First-principles data

1. Rh3Te2 (110) (Cmcm, no. 63): r2SCAN adsorption energy of H by r2SCAN -0.501 eV, adsorption energy of CO by r2SCAN -1.80 eV, adsorption energy of H less that of CO by r2SCAN 1.30 eV
2. Heusler Cu2HfAl (331) (Fm-3m, no. 225): r2SCAN work function 4.07 eV
3. La2MgPd2 (P4/mbm, no. 127): r2SCAN density 6.83 g/cm³, energy above competing phases -4 meV/atom, cohesive energy 4.29 eV/atom, states at Fermi level 0.66 per eV per atom
4. monoclinic CuF2 (P2_1/c, no. 14): r2SCAN density 4.90 g/cm³, cohesive energy 3.72 eV/atom; vs measured: density 4.85 g/cm³, cohesive energy 3.55 eV per atom (heats of formation)
5. Co3Ni (0001) (P6_3/mmc, no. 194): RPBE adsorption energy of O by RPBE 0.051 eV
6. Ag3Au7 (C2/m, no. 12): r2SCAN density 16.22 g/cm³, energy above competing phases 0 meV/atom, cohesive energy 3.32 eV/atom, states at Fermi level 0.25 per eV per atom
7. KAgCO3 (Ibca, no. 73): r2SCAN+rVV10 density 4.12 g/cm³, energy above competing phases -39 meV/atom, cohesive energy 4.83 eV/atom; vs measured: KAgCO3 (phase not stated): density 3.769 g/cm³
8. RuCd3In8Sn4As16 (I-4m2, no. 119): r2SCAN+rVV10 density 5.68 g/cm³, energy above competing phases 76 meV/atom, cohesive energy 3.17 eV/atom, states at Fermi level 0.11 per eV per atom
9. TaB (Cmcm, no. 63): r2SCAN+rVV10 volume 11.2 Å³ per atom; vs measured: volume 11.21 Å³/atom (diffraction)
10. pre-perovskite PbTiO3 (I4/m): r2SCAN+U volume 14.8 Å³ per atom; vs measured: volume 14.65 Å³/atom (293 K, diffraction)
11. Sr4InO5 (I4, no. 79): r2SCAN magnetic moment 0.00 μB per atom
12. Fe2Pt (I4/mmm, no. 139): r2SCAN largest atomic moment 3.20 μB, magnetisation 0.00 T, size of the spin polarisation at Fermi level 0.00 %, lead of parallel spins over the best other order -16 meV per magnetic atom